Simulation summary

KSbSe2 (C2/c) by AM05 -> calculated E_gap 1.3 eV
monoclinic RaSe2 (C2/c) by LAK -> calculated E_gap 1.5 eV
Ga2SiTe (I-42d), +1% uniaxial strain along [001] by HSE06 -> calculated E_gap 1.4 eV
α-CaF2 by B3PW91 -> calculated E_gap 9.7 eV; vs measured: band gap = 12.0 eV
tetragonal ScZr2Mg (I-4m2) by SCAN -> calculated E_gap 0.0 eV
Ga4P3Bi (R3m) by r2SCAN -> calculated E_gap 0.0 eV
hexagonal TiIrGe (P-6m2), uniaxially strained by +1.5% along [0001] by r2SCAN -> calculated E_gap 0.0 eV; vs measured: unstrained TiIrGe (Pnma): band gap = 0 eV (a metal, no gap)
orthorhombic NbMoGe2Si2 (Amm2) by PBEsol -> calculated E_gap 0.0 eV
tetragonal Hf2TiRh (P4/mmm) by LDA -> calculated E_gap 0.0 eV
tetragonal ordered K0.5Na0.5MgP (P4mm) by LDA -> calculated E_gap 1.5 eV
rhombohedral Ga2SeTe2 (R-3m), lattice parameters set to Sb2SeTe2 values by LDA -> calculated E_gap 0.0 eV; vs measured: unstrained Ga2SeTe2 (defect zincblende, vacancies without long-range order, F-43m): band gap = 1.27 eV (optical transmission and reflectance)
VRuIrGa (F-43m), at 3 GPa by HSE06 -> calculated E_gap 0.0 eV
cubic Ni3PtN (Pm-3m) by PBEsol+DMFT -> calculated E_gap 0.0 eV
rhombohedral ordered Cd0.25Zn0.75Se (R3m), (11-20) biaxial strain, ε∥ = +2.4%, ε⊥ = 0 by optB88-vdW -> calculated E_gap 0.5 eV; vs measured: Cd0.25Zn0.75Se (alloy, F-43m): band gap = 2.46 eV (film, 15 K, photoluminescence)
Hf4AsGeN2 (P-6m2), on the lattice of Hf4AuGeN2 by OFR2 -> calculated E_gap 0.0 eV
hexagonal KAs4O6I (P6/mmm) by LDA -> calculated E_gap 2.3 eV
trigonal PbSi4C4Sn (P3m1) by HSE06 -> calculated E_gap 0.0 eV
orthorhombic AuPd2 (Immm), lattice parameters set to AuAg2 values by LDA -> calculated E_gap 0.0 eV
monoclinic Zn2Sn3O8 (C2/m) by N12-SX -> calculated E_gap 3.4 eV
CdHg5Te6 (P3m1), +1.6% uniaxial strain along [0001], other dimensions held by r2SCAN+rVV10 -> calculated E_gap 0.0 eV
MgY2Co2 (Immm), at 1.5 GPa by r2SCAN -> calculated E_gap 0.0 eV
Hf2Ti2C (P-3m1), on the lattice of Hf2Ti2O by WC -> calculated E_gap 0.0 eV
trigonal In3NAs2 (P3m1) by PBEsol+D3(BJ) -> calculated E_gap 0.0 eV
hexagonal TaTi2C (P6_3/mmc) by WC -> calculated E_gap 0.0 eV
hexagonal Mg2CoSn (P6_3/mmc), uniaxially strained by -2% along [11-20] by HSE06 -> calculated E_gap 0.0 eV
A15 V3Ge (Pm-3n), strained +2.4% in shear between [001] and [110] by HSE06 -> calculated E_gap 0.0 eV; vs measured: unstrained V3Ge (Pm-3n): band gap = 0 eV (a metal, no gap)
hexagonal Mg2In (P-62m), lattice parameters set to Mg2Ge values by rSCAN -> calculated E_gap 0.0 eV; vs measured: unstrained Mg2In (P-62m): band gap = 0 eV (a metal, no gap)
Sc2InGaN4 (Cmmm) by LDA -> calculated E_gap 0.6 eV
monoclinic Cs2PbZn2O4 (C2/m) by M11 -> calculated E_gap 7.9 eV
orthorhombic MgSnPbTe3 (Imm2) by HSE06 -> calculated E_gap 0.4 eV
monoclinic LaAlSeS (Pm), -1.6% equibiaxial strain in (001) by rSCAN -> calculated E_gap 0.4 eV
cubic CsRbNaAlH6 (F-43m), -1% equibiaxial strain in (001) by AM05 -> calculated E_gap 2.1 eV